Simulation summary

| Compound | Space group | Case | Method | K_0 [GPa] | observed |
|---|---|---|---|---|---|
| AlB5N6 | P31m, trigonal | - | PBEsol | 341 | - |
| K4HBr3 | Pm-3m, cubic | - | PET-OMAD-S (machine-learned potential) | 15 | - |
| niobium arsenide | I4_1md, tetragonal | - | PBEsol | 178 | bulk modulus 180 GPa (tetragonal, high-pressure XRD) |
| HgZnSSe | R3m | - | Stillinger-Weber (force field) | 68 | - |
| CsLiF2 | P4/mmm | - | PBEsol | 31 | - |
| Ge5C | I-4m2, tetragonal | - | PBEsol | 87 | - |
| AlCuTi | P3m1, trigonal | - | PET-OMAD-S (machine-learned potential) | 111 | - |
| Sc3LaAs4 | Pm-3m, cubic | - | PBEsol | 81 | - |
| rock-salt cesium chloride | - | - | PBEsol | 15 | CsCl (CsCl type, Pm-3m): bulk modulus 18.2 GPa |
| zinc-blende ZnS | F-43m, cubic | - | PET-OMAD-S (machine-learned potential) | 76 | bulk modulus 77.6 GPa (zincblende) |
| B3 zinc(II) oxide | - | (111)-plane biaxial strain: -3% | PBEsol | 166 | unstrained ZnO (P63mc): bulk modulus 141.4 GPa |
| layered LiCoO2 | R-3m | at 15 GPa | PET-OMAD-S (machine-learned potential) | 211 | LiCoO2 (R-3m): bulk modulus 149 GPa (powder, high-pressure X-ray diffraction) |
| 2H-YCuO2 | P6_3/mmc, hexagonal | - | PET-OMAD-S (machine-learned potential) | 124 | - |
| SnSi3 | R3m, rhombohedral | - | PBEsol | 74 | - |
| K | Im-3m | - | PBEsol | 4 | bulk modulus 3.33 GPa (cubic, 298 K) |
| ZnAgPS4 | I-4, tetragonal | - | PET-OMat-S+D3(BJ) (machine-learned potential) | 39 | - |
| CoIr2Al3 | P-3m1 | - | PET-OMAD-S (machine-learned potential) | 212 | - |
| Nb2W2CN | P4mm | - | PET-MAD-S 1.6 (machine-learned potential) | 266 | - |
| B2NP | I-42d, tetragonal | (110)-plane biaxial strain: +1.5% | PBEsol | 219 | - |
| Cd3MgTe4 | Cm, monoclinic | - | PET-OMAD-S (machine-learned potential) | 39 | - |
| HfZr3 | Pm-3m, cubic | - | PET-OMAD-S (machine-learned potential) | 89 | - |
| AlGa3As4 | P-4m2, tetragonal | - | PBEsol | 70 | - |
| hcp magnesium metal | P6_3/mmc, hexagonal | - | PBEsol | 38 | bulk modulus 35.6 GPa (isothermal) |
| ScIn2N3 | P-3m1, trigonal | - | PET-OMat-S (machine-learned potential) | 172 | - |